First-principles data

optB86b-vdW run on TaTiSe (P4/nmm) finished: calculated band gap = 0.0 eV
r²SCAN+U run on Sr3Fe2O7 (I4/mmm) finished: net magnetic moment = 0.7 μB/atom
r²SCAN run on W3Ta4BH (Amm2) finished: largest atomic moment = 0.05 μB, magnetisation = 0.03 T, size of the spin polarisation at Fermi level = 5 %
r²SCAN run on AuLu3O (Pm-3m) finished: density = 12.87 g/cm³, energy above competing phases = 146 meV/atom, cohesive energy = 5.42 eV/atom, states at Fermi level = 0.51 per eV per atom
r²SCAN+U run on nickel trifluoride (R-3) finished: largest atomic moment = 1.68 μB, magnetisation = 0.27 T, lead of parallel spins over the best other order = 10 meV per magnetic atom
HSE run on Cs2Ni2As4O11 (P1) finished: formation energy = -1.5 eV/atom
r²SCAN run on Nb3LiO6 (Immm) finished: density = 5.43 g/cm³, energy above competing phases = 19 meV/atom, cohesive energy = 6.49 eV/atom, states at Fermi level = 0.07 per eV per atom
r²SCAN run on TlBSe3 (Cc) finished: density = 5.97 g/cm³, energy above competing phases = 4 meV/atom, cohesive energy = 3.47 eV/atom
r²SCAN+U run on VNiLiF7 (P-1) finished: formation energy = -2.8 eV/atom
r²SCAN+U+rVV10 run on Rb2MnCl6 (Fm-3m) finished: volume = 26 Å³/atom; vs measured: volume 26.45 Å³/atom (diffraction)
r²SCAN+rVV10 run on Cs6OTeBr2 (R3) finished: net magnetic moment = 0.0 μB/atom
r²SCAN run on Ti4VN5 (I4/mmm), no spin finished: density = 5.57 g/cm³, cohesive energy = 6.52 eV/atom, states at Fermi level = 0.457 per eV per atom
RPBE against the same mixture run on Rh7Sc4Ge6 (Im-3m), compare: mixture finished: energy in RPBE above the mixture of its competing phases = -56 meV per atom
r²SCAN run on Th2FeLaN5 (I4/mcm) (remark: the magnetic order is undecided) finished: net magnetic moment = 0.0 μB/atom
GGA-PBE run on LiGe (I41/a) finished: net magnetic moment = 0.0 μB/atom
r²SCAN run on Ru3Sc3SiAs2 (P-62m) finished: density = 7.18 g/cm³, cohesive energy = 5.74 eV/atom, states at Fermi level = 0.259 per eV per atom